First-principles data

Compound & Space group & System & Theory & Remark & Result & observed \\
\hline
rhombohedral Ni₄GeSi₃ & #146 & - & PBE & - & average volume per atom 12 A^3/atom & - \\
hexagonal LaGa₂ & #191 & in the YGa₂ lattice & PW91 & - & second-order elastic constant C13 83.23 GPa; second-order elastic constant C33 125.5 GPa; second-order elastic constant C44 80.84 GPa; Poisson's ratio from the Hill-averaged bulk and shear moduli 0.254; polycrystalline longitudinal elastic wave velocity vl 5.226 km/s; polycrystalline transverse sound velocity 3.002 km/s & - \\
Zn2SSe & P3m1 & +0.8% biaxial strain in the (0001) plane & PBE & - & computed direct band gap 1.492 eV & - \\
orthorhombic CsAlH₄ & - & - & PET-MAD-S 1.6 (machine-learned potential) & without LO-TO splitting & highest-frequency Γ mode without LO–TO splitting 1804 cm^-1 & - \\
tetragonal MgGeSi₂P₄ & #82 & - & PET-OMat-S (machine-learned potential) & - & average volume per atom 21 A^3/atom & - \\
rhombohedral CoPd & #166 & under biaxial strain of -0.75% in the (101̄0) plane & PBEsol & - & strain along the (101̄0) plane normal 0.653 % & - \\
trigonal Zn₃SeTe₂ & #156 & - & r²SCAN & - & average electron effective mass 0.13 m0 & - \\
tetragonal ScGaAlN₃ & #107 & under biaxial strain of -2% in the (001) plane & MS2 & doubtful & average electron effective mass 0.28 m0 & - \\
trigonal InGa₃Se₃S & #156 & +0.5% [0001] uniaxial strain & PBE0 & - & computed VBM–CBM gap 2.4 eV & - \\
α-Sr2VO4 & I4/mmm & - & PBE & - & net magnetic moment μ 0.1 μB per atom & - \\
monoclinic NiFe & #8 & under biaxial strain of +2% in the (001) plane & PBE & - & net magnetic moment μ 1.6 μB per atom & unstrained NiFe (alloy, Fm-3m): saturation moment per atom = 1.64 μB (magnetic induction) \\
cubic Mg₄TeO₇ & #216 & under biaxial strain of -1.2% in the (001) plane & HSE06@PBE & - & computed VBM–CBM gap 2.5 eV & - \\